When NbRuIr2 in P4/mmm is calculated with PET-MAD-S 1.6 (machine-learned potential) (remark: without LO-TO splitting), the highest phonon wavenumber at q = 0 (without LO–TO splitting) is 194 cm⁻¹.
When CdHgZn2S4 in Cm (+1.5% uniaxial strain along [010]) is calculated with DFT-PBEsol (remark: without LO-TO splitting), the highest phonon wavenumber at q = 0 (without LO–TO splitting) is 315 cm⁻¹.
When AlGeO3 in P-31m (external pressure of 10 GPa) is calculated with DFT (r2SCAN) (remark: without LO-TO splitting), the highest phonon wavenumber at q = 0 (without LO–TO splitting) is 868 cm⁻¹.
When InSbV2O8 in P2 is calculated with PET-MAD-S 1.6 (machine-learned potential) (remark: without LO-TO splitting), the highest phonon wavenumber at q = 0 (without LO–TO splitting) is 940 cm⁻¹.
When CaTe in P6_3/mmc is calculated with HISS (remark: without LO-TO splitting), the highest phonon wavenumber at q = 0 (without LO–TO splitting) is 255 cm⁻¹.
When NiTi6As2 in P-62m is calculated with PET-OMat-S (machine-learned potential) (remark: without LO-TO splitting), the highest phonon wavenumber at q = 0 (without LO–TO splitting) is 296 cm⁻¹.
We ran hybrid DFT (HSE06) on Hg3La2Ca in P4/mmm (remark: without LO-TO splitting) and found that its highest phonon wavenumber at q = 0 (without LO–TO splitting) is 151 cm⁻¹.
When Rh6La2BC in Fm-3m is calculated with MACE-MPA-0 (machine-learned potential) (remark: without LO-TO splitting), the highest phonon wavenumber at q = 0 (without LO–TO splitting) is 492 cm⁻¹.
We ran BEEF-vdW on delafossite CuAlO2 in R-3m (remark: without LO-TO splitting) and found that its highest phonon wavenumber at q = 0 (without LO–TO splitting) is 730 cm⁻¹. Experimentally, CuAlO2 (R-3m) has a highest zone-centre phonon of 773 cm⁻¹ (delafossite 3R, powder, 300 K, Raman spectroscopy).
We ran DFT-PBEsol on TiCu3In2 in P4/mmm (remark: without LO-TO splitting) and found that its highest phonon wavenumber at q = 0 (without LO–TO splitting) is 242 cm⁻¹.
We ran MACE-MPA-0+D3(BJ) (machine-learned potential) on GaCl in C2/m (shear strain of +1.2% between the [100] and [010] directions) (remark: doubtful: it relaxed to a cell whose proportions differ from the given one's by over 8%; without LO-TO splitting) and found that its highest phonon wavenumber at q = 0 (without LO–TO splitting) is 327 cm⁻¹.
We ran DFT-PBEsol on ZrMnF6 in R-3 (keeping the MnVF6 lattice) (remark: without LO-TO splitting) and found that its highest phonon wavenumber at q = 0 (without LO–TO splitting) is 607 cm⁻¹.
We ran DFT (r2SCAN) on GaIn5S8 in I-4 (uniaxially strained by -1% along [110]) (remark: without LO-TO splitting) and found that its highest phonon wavenumber at q = 0 (without LO–TO splitting) is 321 cm⁻¹.
We ran HSE06+D3(BJ) on NiTe in R-3m (uniaxially strained by +2% along [1-100]) (remark: without LO-TO splitting) and found that its highest phonon wavenumber at q = 0 (without LO–TO splitting) is 256 cm⁻¹.
When SnTi2 in P6_3/mmc is calculated with DFT-PBEsol (remark: without LO-TO splitting), the highest phonon wavenumber at q = 0 (without LO–TO splitting) is 287 cm⁻¹.
When ZnBa2O3 in Pnma is calculated with DFT (r2SCAN) (remark: without LO-TO splitting), the highest phonon wavenumber at q = 0 (without LO–TO splitting) is 495 cm⁻¹.
When WTa in P4/nmm is calculated with DFT (r2SCAN) (remark: without LO-TO splitting), the highest phonon wavenumber at q = 0 (without LO–TO splitting) is 204 cm⁻¹.
We ran PBEsol+D3(BJ) on CO2 in R-3m (at 3 GPa) (remark: without LO-TO splitting) and found that its highest phonon wavenumber at q = 0 (without LO–TO splitting) is 2312 cm⁻¹. Experimentally, CO2 (alpha-CO2 (cubic), Pa-3) has a highest zone-centre phonon of 2344 cm⁻¹ (film, 65 K, infrared transmission spectroscopy).
When ZnPt5 in C2/m is calculated with DFT-PBEsol (remark: without LO-TO splitting), the highest phonon wavenumber at q = 0 (without LO–TO splitting) is 203 cm⁻¹.
When kotulskite (PdTe) in P6_3/mmc (uniaxially strained by +2.4% along [1-100]) is calculated with PET-OMat-S (machine-learned potential) (remark: without LO-TO splitting), the highest phonon wavenumber at q = 0 (without LO–TO splitting) is 172 cm⁻¹.
When Al4YIn in P-3m1 is calculated with DFT-PBEsol (remark: without LO-TO splitting), the highest phonon wavenumber at q = 0 (without LO–TO splitting) is 385 cm⁻¹.
We ran PET-OMAD-S (machine-learned potential) on Ta4Au in Fmmm (-3% biaxial strain in the (010) plane) (remark: without LO-TO splitting) and found that its highest phonon wavenumber at q = 0 (without LO–TO splitting) is 177 cm⁻¹.
We ran PET-OMAD-S (machine-learned potential) on AlMg2GeP in P2_1/m (remark: without LO-TO splitting) and found that its highest phonon wavenumber at q = 0 (without LO–TO splitting) is 402 cm⁻¹.
We ran DFT (r2SCAN) on Gd6TeO12 in R-3 (remark: without LO-TO splitting) and found that its highest phonon wavenumber at q = 0 (without LO–TO splitting) is 685 cm⁻¹.